Simulation summary

| Crystal | Symmetry | System | Method | Remark | Result | experiment |
|---|---|---|---|---|---|---|
| Nb2PtPd3 | Pmm2 | - | PET-OMAD-S (machine-learned potential) | - | bulk modulus 212 GPa | - |
| Na3SbTe3 | R3m | - | DFT (PBEsol) | - | lowest optical phonon at the zone centre (negative if imaginary) 37.98 cm⁻¹ | - |
| K2HgSnSe4 | I-42m | +3% biaxial strain in the (001) plane | PET-MAD-S 1.6 (machine-learned potential) | - | volume 31 Å³ per atom | unstrained K2HgSnSe4 (I-42m): volume = 28.27 Å³/atom (diffraction) |
| RhZn2In | I-4m2 | - | SCAN | - | density of states within about 0.2 eV of the Fermi level 0.288 states/eV per atom; mean Fermi velocity 7.118 10⁵ m/s | - |
| Li5BiF8 | C2/m | - | SevenNet-0 (machine-learned potential) | - | volume 12 Å³ per atom | - |
| LaPdMnGe2 | I-4m2 | - | SevenNet-0 (machine-learned potential) | - | shear modulus (Hill average) 25.14 GPa; Young's modulus (Hill average) 68.21 GPa; elastic constant C11 108.8 GPa; elastic constant C12 58.94 GPa; elastic constant C13 67.50 GPa; elastic constant C33 108.9 GPa | - |
| Zr3Se2SH3Cl3 | Cm | - | DFT-LDA | doubtful: it includes the strain energy of another functional's geometry | energy of mixing from ZrSHCl and ZrSeHCl in the R3m structure 0.344 meV/atom | - |
| Al2S2Se | Cc | lattice fixed to that of Ga2S2Se | DFT (PBEsol) | - | lowest optical phonon at the zone centre (negative if imaginary) 67.83 cm⁻¹; mean electronic relative permittivity 5.430; long-wavelength refractive index (mean over directions) 2.330 | - |
| Zn2Hg2Se2STe | Pm | - | r2SCAN meta-GGA | doubtful: the gap is so narrow that the bands may be inverted | mean electron effective mass 0.05 electron masses | - |
| VNb2CN2 | Amm2 | - | PET-OMat-S (machine-learned potential) | - | lowest optical phonon at the zone centre (negative if imaginary) 231.3 cm⁻¹ | - |
| Cu2O | Pn-3m | at 2 GPa | HISS | - | calculated smallest direct gap 2.845 eV | Cu2O (cubic, Pn-3m) at ambient pressure: band gap = 2.17 eV (298 K) |
| TiRu5 | P-62m | - | r2SCAN meta-GGA | - | resistivity times mean free path, ρλ (along c) 6.209 10⁻¹⁶ Ω m² | - |
| Cd2Ge2PSbAs2 | C2 | - | HSE06 hybrid DFT | - | formation energy -0.1 eV per atom | - |
| ordered CGe0.5Si3.5 | R3m | - | DFT-LDA | doubtful: it includes the strain energy of another functional's geometry | formation energy 0.3 eV per atom | - |
| Ge5Si2C | P3m1 | +0.75% uniaxial strain along [11-20] | DFT (PBEsol) | - | lowest optical phonon at the zone centre (negative if imaginary) 57.37 cm⁻¹ | - |
| LaHBr2 | R3m | - | HSE06+D3 | - | calculated band gap 5.0 eV | - |